First-principles data

| crystal | space group | system | method | result | observed |
|---|---|---|---|---|---|
| tetragonal AlKTe2 | I4/mcm | - | DFT-PBEsol | cell parameter a 8.504 Å; unit-cell edge length c 6.902 Å; density 4.275 g/cm3; avg. NN distance rNN 2.852 Å; shortest Al nearest-neighbour distance 2.653 Å; longest Al bond length in the first coordination shell 2.653 Å | - |
| monoclinic W3V2C2N3 | Pm | - | optB86b-vdW | near-Fermi-level density of states (DOS, window half-width ≈ 0.2 eV) 0.193 states/eV per atom | - |
| rhombohedral In4P2AsSb | R3m | +1.6% biaxial strain in the (0001) plane | GFN1-xTB (tight binding) | average volume per atom 29 Å^3/atom | - |
| orthorhombic WZrC2 | Pmm2 | -1% uniaxial strain along [001] | DFT (LDA) | near-Fermi-level density of states (DOS, window half-width ≈ 0.2 eV) 0.725 states/eV per atom; ⟨vF⟩ 3.101 10⁵ m/s; strain-induced change in total energy 1.234 meV per atom; uniaxial tensile stress (negative in compression) -4.010 GPa | - |
| C15 Zn2Zr | Fd-3m | - | DFT (r2SCAN) | VRH Poisson's ratio 0.279; longitudinal wave velocity of the polycrystalline aggregate 5.076 km s⁻¹; speed of sound (shear waves, polycrystal) 2.809 km s⁻¹; θD from elastic constants 366.1 K | Debye temperature = 327 K (cubic Laves, MgCu2 type, calorimetric, low-temperature heat capacity) |
| AgCuAl2Se4 | I-4 | - | DFT-PBEsol | average volume per atom 23 Å^3/atom | - |
| Ag (elemental silver) | - | at 2.5 GPa | DFT-PBE | cell parameter a 4.112 Å; density 10.31 g/cm3; avg. NN distance rNN 2.907 Å; shortest Ag nearest-neighbour distance 2.907 Å; longest Ag bond length in the first coordination shell 2.907 Å; ΔV/V -2.561 % | Ag (cubic close-packed, Fm-3m) at ambient pressure: density = 10.5 g/cm³; Ag (fcc, Fm-3m) at ambient pressure: a = 4.086 Å |
| cubic AgNa2SbBr6 | Fm-3m | - | HSE06@PBE | calculated smallest direct gap 2.713 eV | - |
| trigonal V2Re2S7Te | P3m1 | - | DFT (LDA) | net magnetic moment μ 0.0 Bohr magnetons per atom | - |
| rhombohedral VAuO2 | R-3m | - | MACE-MPA-0 (machine-learned potential) | K0 46 GPa | - |
| monoclinic GaAuCa6 | C2/m | - | DFT-PBE | density 3.165 g/cm3; avg. NN distance rNN 3.121 Å; cell parameter a 12.78 Å; unit cell dimension b 5.627 Å; unit-cell edge length c 7.766 Å; angle β between the conventional lattice vectors a and c 107.7 deg | - |
| tetragonal Ni6FeMn | P4/mmm | +1.5% biaxial strain in the (100) plane | PET-OMat-S (machine-learned potential) | strain-induced change in total energy 3.349 meV per atom; average in-plane stress (tensile positive) 3.106 GPa | - |